compound	space group	system	theory	remark	result	observed
calcium difluoride	#225	+0.5% strain applied along the [111] axis	WC	-	m$_h$* (harmonic average over directions) 1.959 m0	-
C$_8$H$_9$NSe	#2	+1.5% (001) biaxial strain, out-of-plane dimension fixed	HSEsol	-	m$_e$* 1.38 m0	-
C10H12N2O4	P-1	-	HSE06+D3	-	volume per atom 8.7 Å³ per atom	volume = 9.23 Å³/atom (294 K, diffraction)
Rb$_3$TaSe$_4$	#217	-	SCAN	-	volume per atom 35.7 Å³ per atom	-
Ti$_5$Co$_6$Ni	#71	1.5 GPa	TPSS	-	calculated energy band gap 0.00 eV	-
MnFe$_6$Ge$_6$	#191	-	N12	doubtful: it includes the strain energy of another functional's geometry	formation energy from the elements -0.28 eV per atom	-
NbTaGe	I4/mmm	-	DFT (PBEsol)	-	volume per atom 17.0 Å³ per atom	-
C6H6N2O2S	P-1	-	MACE-MPA-0+D3(BJ) (machine-learned potential)	-	volume per atom 11.3 Å³ per atom	volume = 10.93 Å³/atom (293 K, diffraction)
NbMoSi$_2$C$_4$	#156	-	r2SCAN meta-GGA	-	mass density 5.078 g/cm³; mean NN distance 1.946 Å; lattice constant a 3.161 Å; lattice parameter c 11.08 Å; mean bond length between the Nb site and its 4 nearest neighbours 2.069 Å	-
Co$_5$Ni$_7$	#65	-	MACE-MPA-0 (machine-learned potential)	-	bulk modulus 216 GPa	-
CdIrSn$_2$	#63	-	PET-OMat-S (machine-learned potential)	-	bulk modulus 90 GPa	-
ScCoCuSn	#216	-	r2SCAN meta-GGA	-	density of states N(E) averaged over approximately E$_F$ ± 0.2 eV 0.739 states/eV per atom; average Fermi velocity 3.328 10⁵ m/s; G$_H$ 51.67 GPa; aggregate Young's modulus Y (VRH) 137.3 GPa; c$_{11}$ 173.7 GPa; c$_{12}$ 114.2 GPa	-
Nb$_4$AlGeC$_2$	#187	-	HSEsol	-	volume per atom 14.0 Å³ per atom	-
Co$_7$Ni$_2$Cu	#156	12 GPa	mBEEF	-	density of states N(E) averaged over approximately E$_F$ ± 0.2 eV 0.627 states/eV per atom; spin polarization near E$_F$ -59.07 %; largest local magnetic moment (spin contribution) 1.798 μ_B	-
YZn$_2$AlGa	#25	-	DFT (PBEsol)	-	density of states N(E) averaged over approximately E$_F$ ± 0.4 eV 0.242 states/eV per atom; relative energy E$_{rel}$ (reference: Pma2 ordering) -2.262 meV atom⁻¹	-
Ag2HgSiO4	I-4	-	r2SCAN meta-GGA	-	mass density 7.759 g/cm³; mean NN distance 1.920 Å; lattice constant a 5.938 Å; lattice parameter c 6.172 Å; mean bond length between the Hg site and its 4 nearest neighbours 2.278 Å	-
1T-tantalum(IV) telluride	#164	-	r2SCAN+rVV10	-	density of states N(E) averaged over approximately E$_F$ ± 0.2 eV 0.583 states/eV per atom; average Fermi velocity 5.117 10⁵ m/s	-
Li$_6$PO$_5$Br	#216	(001) in-plane biaxial strain of +1.5%	r2SCAN meta-GGA	doubtful	m$_h$* (harmonic average over directions) 2.779 m0	-
cubic perovskite BZO	-	(110) in-plane biaxial strain of -2%	HISS	-	calculated energy band gap 5.42 eV	unstrained BaZrO3 (cubic perovskite, Pm-3m): band gap = 4.74 eV (UV-visible transmittance)
Ti5Mo4	P-3m1	-	r2SCAN meta-GGA	-	density of states N(E) averaged over approximately E$_F$ ± 0.2 eV 1.084 states/eV per atom	-
IrCo$_2$CuAl$_4$	#166	-	MACE-MPA-0 (machine-learned potential)	-	lowest zone-center optical phonon frequency (negative if imaginary) 89.18 cm-1	-
Ta$_5$Mo	#65	8 GPa	MACE-MPA-0 (machine-learned potential)	-	volume per atom 17.2 Å³ per atom	-
NbCo$_4$Pt	#216	-	r2SCAN meta-GGA	-	density of states N(E) averaged over approximately E$_F$ ± 0.2 eV 1.053 states/eV per atom; spin polarization near E$_F$ -66.84 %; largest local magnetic moment (spin contribution) 1.893 μ_B	-
Ba$_2$CuCl$_6$	#139	-	r2SCAN meta-GGA	-	volume per atom 25.2 Å³ per atom	-